{"compound": "WTa3C2N2", "space_group": "Cm", "method": "TPSS", "theoretical band gap [eV]": 0.00}
{"compound": "lead tin selenide Pb4SnSe5", "space_group": "I4/mmm", "system": "-2% (001) biaxial strain", "method": "GGA-PBE", "energy relative to the unstrained cell [meV/atom]": 10.20, "mean in-plane stress, positive in tension [GPa]": -2.838}
{"compound": "CdZnTe2", "space_group": "R3m", "system": "+1% uniaxial strain along [11-20]", "method": "bond-order (force field)", "energy relative to the unstrained cell [meV/atom]": 0.513, "uniaxial stress, positive in tension [GPa]": 0.536}
{"compound": "Ag-In-Cu-Sn compound AgInCuSn", "space_group": "Pm", "method": "GGA-PBE", "lowest optical phonon at the zone centre (negative if imaginary) [cm⁻¹]": 39.89}
{"compound": "Cd2NF", "space_group": "R-3m", "system": "+1.5% strain applied along the [0001] axis", "method": "RPBE", "volume [Å³ per atom]": 16.1}
{"compound": "Nb4Co7Ge6", "space_group": "Im-3m", "system": "on the lattice of Zr4Co7Ge6", "method": "GGA-PBEsol", "mean distance to the nearest neighbour [Å]": 2.505, "mean distance from the Nb site to its 12 nearest neighbours [Å]": 2.776}
{"compound": "ordered PdGe0.5Si0.5", "space_group": "Pmn21", "system": "+0.75% (001) biaxial strain", "method": "GGA-PBE", "volume [Å³ per atom]": 16.1}
{"compound": "cobalt nickel cadmium carbide Co3Ni3Cd2C2", "space_group": "P4mm", "system": "+1.5% (110) biaxial strain", "method": "LDA", "density of states within about 0.2 eV of the Fermi level [states/eV per atom]": 0.752, "largest spin moment on one atom [μB]": 0.006}
{"compound": "yttrium aluminum nitride YAl3N4", "space_group": "Pm-3m", "system": "lattice fixed to that of ScAl3N4", "method": "GGA-PBEsol", "mean electron mass [electron masses]": 0.32}
{"compound": "TiPd3Al2", "space_group": "P-3m1", "system": "on the lattice of TiNi3Al2", "method": "r²SCAN", "density of states within about 0.2 eV of the Fermi level [states/eV per atom]": 0.293}
{"compound": "cubic MoBaO3", "method": "GGA-PBE", "volume [Å³ per atom]": 13.5}
{"compound": "magnesium lead selenide MgPbSe2", "space_group": "R3m", "method": "RPBE", "lowest optical phonon at the zone centre (negative if imaginary) [cm⁻¹]": 30.75}
{"compound": "MgCaNH", "space_group": "I41md", "system": "+1.5% biaxial strain in (100), no Poisson relaxation", "method": "GGA-PBE", "mean distance to the nearest neighbour [Å]": 2.232, "shortest distance from Ca to its first shell of neighbours [Å]": 2.323, "longest distance from Ca to its first shell of neighbours [Å]": 2.733}
{"compound": "bismuth scandium indium nitride Bi2ScIn3N6", "space_group": "C2", "method": "r²SCAN", "mean electron mass [electron masses]": 0.28}
{"compound": "KNa2CuO2", "space_group": "I4mm", "method": "GGA-PBEsol", "remark": "without LO-TO splitting", "top optical phonon [cm⁻¹]": 625}
{"compound": "molybdenum chromium silicide MoCrSi2", "space_group": "P21", "method": "LDA+SOC", "density of states within about 0.2 eV of the Fermi level [states/eV per atom]": 0.898}
{"compound": "tetragonal PbTiO3", "space_group": "P4mm", "system": "+0.8% biaxial strain in the (001) plane", "method": "GGA-PBE", "remark": "doubtful: it relaxed to a cell whose proportions differ from the given one's by over 8%", "lowest optical phonon at the zone centre (negative if imaginary) [cm⁻¹]": 96.71}
{"compound": "lithium indium vanadium oxide Li4InVO6", "space_group": "Cm", "system": "+0.5% (001) biaxial strain", "method": "GW (G0W0@PBE)", "theoretical band gap [eV]": 5.14}
{"compound": "TaMo3S4Se4", "space_group": "P3m1", "method": "r²SCAN", "density of states within about 0.4 eV of the Fermi level [states/eV per atom]": 0.188}
{"compound": "ordered Al0.5Ga0.5As", "space_group": "P1", "method": "GGA-PBEsol", "energy relative to the P3m1 order [meV/atom]": 0.510}
{"compound": "1T-platinum ditelluride", "method": "WC", "density of states within about 0.2 eV of the Fermi level [states/eV per atom]": 0.427}
{"compound": "ordered Zn0.5Hg0.5Se", "space_group": "P-4m2", "method": "Stillinger-Weber (force field)", "shear modulus (Hill average) [GPa]": 22.05, "Young's modulus (Hill average) [GPa]": 58.72, "elastic constant C11 [GPa]": 97.60, "elastic constant C12 [GPa]": 35.96, "elastic constant C13 [GPa]": 44.12, "elastic constant C33 [GPa]": 79.34}
{"compound": "copper antimony diselenide", "space_group": "P3m1", "method": "PET-OMAD-S (machine-learned potential)", "remark": "without LO-TO splitting", "top optical phonon [cm⁻¹]": 234, "measured": "CuSbSe2 (Pnma): highest zone-centre phonon 223.1 cm⁻¹ (film, far-infrared FTIR)"}
{"compound": "TaNb3V2N6", "space_group": "P3m1", "system": "-0.75% biaxial strain in the (0001) plane", "method": "MACE-MPA-0 (machine-learned potential)", "energy relative to the unstrained cell [meV/atom]": 2.388, "mean in-plane stress, positive in tension [GPa]": -5.061}
{"compound": "Ti2CrMoAl12", "space_group": "P4/mmm", "system": "+2.25% uniaxial strain along [100]", "method": "GGA-PBEsol", "net moment [μB per atom]": 0.10}
{"compound": "lanthanum lutetium aluminum oxide LaLuAl2O6", "space_group": "P4/nbm", "system": "lattice fixed to that of LaBiAl2O6", "method": "GGA-PBEsol", "mean distance to the nearest neighbour [Å]": 1.997, "mean distance from the Lu site to its 12 nearest neighbours [Å]": 2.639}
{"compound": "tin telluride", "system": "two-dimensional crystal", "method": "SevenNet-0 (machine-learned potential)", "remark": "doubtful; without LO-TO splitting", "top optical phonon [cm⁻¹]": 132}
{"compound": "Si8C7Ge", "space_group": "Pm", "system": "+2.25% strain applied along the [001] axis", "method": "PBE+D3", "theoretical band gap [eV]": 0.00}
{"compound": "GaAl2P2As", "space_group": "Cm", "method": "PET-OMat-S (machine-learned potential)", "remark": "without LO-TO splitting", "top optical phonon [cm⁻¹]": 430}
{"compound": "CuScTe2", "space_group": "R-3m", "method": "PET-MAD-S 1.6 (machine-learned potential)", "energy of formation [eV per atom]": -0.76}
{"compound": "PtHg2", "space_group": "P4/mmm", "system": "+3% uniaxial strain along [110]", "method": "vdW-DF2", "theoretical band gap [eV]": 0.00}
{"compound": "InNaPCl", "space_group": "P-6m2", "method": "GGA-PBE", "volume [Å³ per atom]": 30.9}